DFT results

rhombohedral TiMo (No. 166), at a pressure of 6 GPa / PBE / N(E) within ~0.2 eV of EF: 1.182 states/eV per atom / Fermi-surface average of vF: 4.345 10⁵ m/s
trigonal Ga4SeS3 (No. 156), +1.6% equibiaxial strain in (0001), other strain components zero / PBE+D3(BJ) / avg. NN distance rNN: 2.404 Å / shortest Ga nearest-neighbour distance: 2.383 Å / longest center-to-vertex distance in the Ga coordination polyhedron: 2.463 Å
TaMoN (P4/nmm), -0.8% uniaxial strain along [100] / PET-MAD-S 1.6 (machine-learned potential) / strain energy: 0.894 meV per atom / uniaxial stress σ (positive in tension): -2.824 GPa
RuRhAl2 (P2/m), P2/m order / SevenNet-l3i5 (machine-learned potential) / transverse wave speed cT in a polycrystalline solid: 3.044 km s⁻¹ / Debye temperature derived from elastic moduli: 427.4 K
ScFeAl2O6 (P-3m1) / PBEsol (remark: not the ground state) / largest local magnetic moment (spin contribution): 4.060 μB
t-ZrO2, uniaxially strained by +1.5% along [110] / PET-OMAD-S (machine-learned potential) / strain energy: 3.121 meV per atom / uniaxial stress σ (positive in tension): 5.995 GPa
orthorhombic InSbSe4 (No. 65) / PBE / V/N: 30.1 Å^3/atom
rock salt MgS (No. 225), strained +5.4% in shear between [001] and [110] / GW (G0W0@PBE) / calculated smallest direct gap: 4.688 eV
tetragonal La2MnHfO6 (No. 123), at a pressure of 6 GPa / PBEsol / V/N: 12.2 Å^3/atom
rhombohedral BiSb3SeTe5 (No. 160) / PET-MAD-S 1.6+D3(BJ) (machine-learned potential) / V/N: 32.2 Å^3/atom
trigonal Co2Ni2SiGe (No. 156) / PBEsol / ΔEf: -0.39 eV/atom
cubic Cs2PtI6 (No. 225), under biaxial strain of +1.2% in the (001) plane / r2SCAN / calculated smallest direct gap: 0.769 eV [lab value: unstrained Cs2PtI6 (Fm-3m): optical gap = 1.3 eV (powder, UV-vis-NIR with integrating sphere)]
hcp Y (No. 194) / PBEsol+SOC (remark: doubtful) / Fermi-surface average of vF: 2.608 10⁵ m/s
cubic BaZrO3, initially R3m / r2SCAN (remark: doubtful: it includes the strain energy of another functional's geometry) / ΔE relative to Pm-3m: -0.11 meV per atom
orthorhombic InAs (No. 71) / PBEsol / bulk modulus B0: 72 GPa [lab value: InAs (4-coordinated, F-43m): bulk modulus = 59.2 GPa]
zinc blende SiGe, +1% equibiaxial strain in (001), other strain components zero / PBEsol / avg. NN distance rNN: 2.414 Å / shortest Ge nearest-neighbour distance: 2.414 Å / longest center-to-vertex distance in the Ge coordination polyhedron: 2.414 Å
Nb2C (P-3m1), +0.5% biaxial strain in the (0001) plane / PBE / calculated energy band gap: 0.00 eV [lab value: unstrained NbC0.5 (alloy, orthorhombic): band gap = 0 eV (a metal, no gap)]
cubic AuIn3 (No. 223) / PBEsol (remark: doubtful) / N(E) within ~0.2 eV of EF: 0.435 states/eV per atom
rutile GeO2 (P42/mnm) / PBE / lattice parameter along the a axis: 4.485 Å / c-axis length: 2.905 Å / ρ_calc: 5.945 g/cm³ / avg. NN distance rNN: 1.899 Å [lab value: a = 4.396 Å (298 K, X-ray powder diffraction), density = 6.239 g/cm³ (tetragonal, 298 K)]
orthorhombic ZrTi3O8 (No. 65) / PBE / calculated energy band gap: 1.95 eV
cubic YNiBi (No. 216), fixed YPtBi cell / HSE06 / largest local magnetic moment (spin contribution): 0.000 μB
Cs2LiFe3F12 (C2/m) / r2SCAN / largest local magnetic moment (spin contribution): 4.280 μB
CoNiSi4 (P4/mmm) / PBEsol / lattice parameter along the a axis: 3.774 Å / c-axis length: 5.324 Å / ρ_calc: 5.035 g/cm³ / avg. NN distance rNN: 2.301 Å / shortest Co nearest-neighbour distance: 2.297 Å / longest center-to-vertex distance in the Co coordination polyhedron: 2.297 Å
trigonal MgZn2S3 (No. 156) / HSE06@PBE / calculated energy band gap: 3.67 eV
tetragonal ZnIn2Te4 (No. 82), under biaxial strain of -1.6% in the (001) plane / PET-MAD-S 1.6 (machine-learned potential) / strain energy: 2.447 meV per atom / average in-plane normal stress (+ tensile, − compressive): -0.736 GPa
hexagonal La2O3, under biaxial strain of +1.5% in the (0001) plane / HSE06@PBE / calculated energy band gap: 5.55 eV [lab value: unstrained La2O3 (P-3m1): band gap = 5.7 eV]
orthorhombic Co3NiB2 (No. 42), uniaxially strained by +1.5% along [010] / vdW-DF-cx / N(E) within ~0.2 eV of EF: 1.197 states/eV per atom / spin polarisation near the Fermi level: -48.92 % / largest local magnetic moment (spin contribution): 0.775 μB
TaNbAsP (Cm), +1.5% uniaxial strain along [010] / PBEsol / V/N: 16.4 Å^3/atom
orthorhombic SnGeO4 (No. 65), uniaxially strained by +0.75% along [010] / rigid-ion Morse (force field) / strain energy: 0.845 meV per atom / uniaxial stress σ (positive in tension): 3.366 GPa
orthorhombic Al4AsSb3 (No. 65), at a pressure of 4 GPa / LDA / V/N: 19.3 Å^3/atom
hexagonal CoCu (No. 187), +1.6% equibiaxial strain in (10-10), other strain components zero / WC / N(E) within ~0.2 eV of EF: 1.020 states/eV per atom / Fermi-surface average of vF: 3.220 10⁵ m/s / spin polarisation near the Fermi level: -65.92 % / largest local magnetic moment (spin contribution): 1.671 μB
Rb4K2Mn2O5 (P42/mnm) / r2SCAN / magnetic moment: 0.00 μB per atom